Task: estimate the r2SCAN+rVV10 result for zeta′-Ag2Ga.
Answer: calculated band gap 0.0 eV

Task: estimate the TASK result for EuFe5 (P6/mmm).
Answer: calculated band gap 0.0 eV

Task: estimate the r²SCAN result for orthorhombic BaCu2HfSe4 (I222).
Answer: calculated band gap 1.5 eV

Task: estimate the rev-vdW-DF2 result for a sheet of InGa3Se3S (Pm) (1 layer).
Answer: calculated band gap 1.7 eV

Q: What does PBEsol give for rhombohedral Mg4HfZr3Cu3AgIn4 (R3m)?
A: The calculated band gap is 0.0 eV.

Task: estimate the r2SCAN0 result for orthorhombic AlO (aluminum(II) oxide) (Immm).
Answer: calculated band gap 3.6 eV

Task: estimate the MS-B86bl result for tetragonal Ba3MgAg2 (P4/mmm).
Answer: calculated band gap 0.0 eV

Q: What does PBEsol give for the (100) face of tetragonal MgTiZn (P4/nmm) (7.9 Å thick)?
A: The calculated band gap is 0.0 eV.

Task: estimate the PBEsol result for tetragonal TiZn (P4/mmm).
Answer: calculated band gap 0.0 eV

Task: estimate the PBEsol result for tetragonal CeNi2P2 (I4/mmm).
Answer: calculated band gap 0.0 eV

Q: What does HSE06 give for the (110) face of orthorhombic Al2Se3 (aluminium selenide) (Imm2) (18.1 Å thick)?
A: The calculated band gap is 3.0 eV.
Experiment gives bulk Al2Se3 (wurtzite, P63mc) a band gap of 3.1 eV (298 K).

Q: What does vdW-DF-C09 give for orthorhombic YTaN2O (Pmc21)?
A: The calculated band gap is 1.4 eV.
Experiment gives YTaN2O (alloy, Pnma) a band gap of 2.1 eV (diffuse reflectance).

Q: What does HISS give for the (100) face of tetragonal Fr2PtH2 (I4/mmm) (4.4 Å thick)?
A: The calculated band gap is 1.9 eV.

Q: What does r²SCAN give for hexagonal Cu2Si (P-62m)?
A: The calculated band gap is 0.0 eV.

Q: What does HSE06 give for TiMo2Si5Ge (C2)?
A: The calculated band gap is 0.0 eV.

Task: estimate the r2SCAN+SOC result for the (110) face of Heusler ScPd2Sn (6.9 Å thick).
Answer: calculated band gap 0.0 eV
Experimentally, bulk ScPd2Sn (BiF3 type, Fm-3m) has a band gap of 0 eV (a metal, no gap).

Task: estimate the HSE06 result for In3AlPAs3 (Pmm2).
Answer: calculated band gap 1.0 eV

Q: What does LDA give for the (100) face of tetragonal CaGa2SiN4 (I-42m) (7.4 Å thick)?
A: The calculated band gap is 0.1 eV.

Task: estimate the HSE06 result for the (101) surface of Ti4GeSi (P4/mcc) (7.7 Å film).
Answer: calculated band gap 0.0 eV

Q: What does r²SCAN give for the (110) face of monoclinic K2PuCl6 (C2/m) (17.6 Å thick)?
A: The calculated band gap is 0.6 eV.

Q: What does LDA give for the (100) face of TlSe-type InGaSe2 (12.2 Å thick)?
A: The calculated band gap is 0.0 eV.

Q: What does r²SCAN give for the (100) face of tetragonal AgZnPS4 (I-4) (5.7 Å thick)?
A: The calculated band gap is 2.8 eV.
As measured, bulk AgZnPS4 (Pna21) has a band gap of 2.76 eV (powder, optical gap).

Q: What does AK13 give for Li2SiTeSe2 (Cmc21)?
A: The calculated band gap is 2.9 eV.

Q: What does HSE06 give for a (100) thin film of Pd4Au4Bi (about 9 Å thick, orientation given in the ordered crystal's axes, with lithium in place of the outermost gold)?
A: The calculated band gap is 0.0 eV.